{"formula": "AgLi7O4", "sg": "#166", "xc": "PBEsol", "average electron effective mass [m₀]": 0.95}
{"formula": "Mg2TiGeO6", "sg": "#146", "xc": "PET-OMat-S (machine-learned potential)", "C44 [GPa]": 71.51, "Poisson's ratio (Voigt–Reuss–Hill average)": 0.283, "longitudinal sound speed in the polycrystalline material [km/s]": 7.971, "transverse acoustic velocity vT in polycrystalline form [km/s]": 4.385, "ΘD (elastic) [K]": 668.0}
{"formula": "rutile zinc difluoride", "case": "uniaxially strained by -1.5% along [001]", "xc": "r2SCAN", "average electron effective mass [m₀]": 0.45}
{"formula": "PdTl2Si2", "sg": "#164", "xc": "PET-OMAD-S (machine-learned potential)", "GH [GPa]": 10.57, "aggregate Young's modulus Y (VRH) [GPa]": 29.85, "C11 [GPa]": 77.65, "C12 [GPa]": 34.70, "C13 [GPa]": 48.51, "C33 [GPa]": 99.47}
{"formula": "HfVTi2O8", "sg": "#35", "case": "(100) biaxial strain, ε∥ = +1%, ε⊥ = 0", "xc": "PBEsol", "maximum local spin moment [Bohr magnetons]": 0.897, "average in-plane stress (tensile positive) [GPa]": 4.833}
{"formula": "ordered Ga0.5Al0.5As", "sg": "#123", "xc": "PBEsol", "formation energy from the elements [eV per atom]": -0.1}
{"formula": "Zn2HfSnO6", "sg": "#146", "case": "(11-20) in-plane biaxial strain of +0.8%", "xc": "MACE-MPA-0 (machine-learned potential)", "volume [Å³ per atom]": 12}
{"formula": "simple cubic arsenic", "xc": "RPBE", "density of states N(E) averaged over approximately EF ± 0.2 eV [states/eV per atom]": 0.429, "average band velocity magnitude at EF [10⁵ m/s]": 16.12}
{"formula": "Co2SiO5", "sg": "Cmc21", "xc": "PBE+U", "maximum local spin moment [Bohr magnetons]": 2.880}
{"formula": "TiNb3Co8", "sg": "#115", "case": "(001) in-plane biaxial strain of -1.5%", "xc": "PBE", "density of states N(E) averaged over approximately EF ± 0.4 eV [states/eV per atom]": 1.514, "spin polarization around the Fermi energy [%]": -10.28, "maximum local spin moment [Bohr magnetons]": 0.418, "total energy per atom referenced to zero strain [meV per atom]": 6.615, "average in-plane stress (tensile positive) [GPa]": -5.794}
{"formula": "GeSi4C4Sn", "sg": "#156", "case": "(11-20) in-plane biaxial strain of +0.8%", "xc": "SevenNet-0 (machine-learned potential)", "total energy per atom referenced to zero strain [meV per atom]": 1.400, "average in-plane stress (tensile positive) [GPa]": 2.085}
{"formula": "InAlSe3", "sg": "#12", "xc": "HSE06@PBE", "calculated smallest direct gap [eV]": 0.863}
{"formula": "AlN (aluminum nitride)", "case": "lattice parameters set to GaN values", "xc": "PBE", "calculated smallest direct gap [eV]": 3.259, "experimental value": "unstrained AlN (wurtzite, P63mc): band gap = 6.1 eV (0 K)"}
{"formula": "LaLuO2S", "sg": "#156", "case": "(0001) in-plane biaxial strain of -1.5%", "xc": "PBE", "lowest ω_opt(Γ) (< 0 if imaginary) [cm-1]": 41.29}
{"formula": "ordered Zr0.5Ti0.5N", "sg": "#187", "xc": "LDA", "formation energy from the elements [eV per atom]": -2.1}
{"formula": "AlNbP2Cl2", "sg": "#10", "xc": "PBE+D3(BJ)", "volume [Å³ per atom]": 19}
{"formula": "ordered ZnS0.8Se0.2", "sg": "#160", "case": "uniaxially strained by +1% along [0001]", "xc": "PET-OMat-S (machine-learned potential)", "total energy per atom referenced to zero strain [meV per atom]": 0.695, "uniaxial stress (tension positive) [GPa]": 1.088}
{"formula": "Fe2CoPdNi4", "sg": "#47", "case": "uniaxially strained by -0.75% along [010]", "xc": "PET-OMat-S (machine-learned potential)", "total energy per atom referenced to zero strain [meV per atom]": 0.305, "uniaxial stress (tension positive) [GPa]": -1.134}
{"formula": "Pt (platinum)", "xc": "LAK", "volume [Å³ per atom]": 16, "experimental value": "volume = 15.09 Å³/atom (diffraction)"}
{"formula": "Cd2Zn2PbGeO8", "sg": "#25", "xc": "HSE06@PBE", "calculated band gap [eV]": 1.5}
{"formula": "BiSb (bismuth antimonide)", "sg": "#123", "case": "initially P4/mmm", "xc": "PBEsol", "formation energy from the elements [eV per atom]": 0.0}
{"formula": "stannite copper cadmium germanium selenide", "sg": "#121", "xc": "PBEsol", "volume [Å³ per atom]": 23}
{"formula": "Mg3ZnSi2O8", "sg": "#166", "case": "(0001) in-plane biaxial strain of +0.8%", "xc": "PBE", "remark": "doubtful", "hole effective mass (harmonic mean over directions) [m₀]": 1.418}
{"formula": "GeO2 (germanium oxide)", "sg": "#56", "xc": "PBE+D3(BJ)", "calculated smallest direct gap [eV]": 3.295, "experimental value": "GeO2 (rutile, P42/mnm): band gap = 4.68 eV (10 K, optical absorption)"}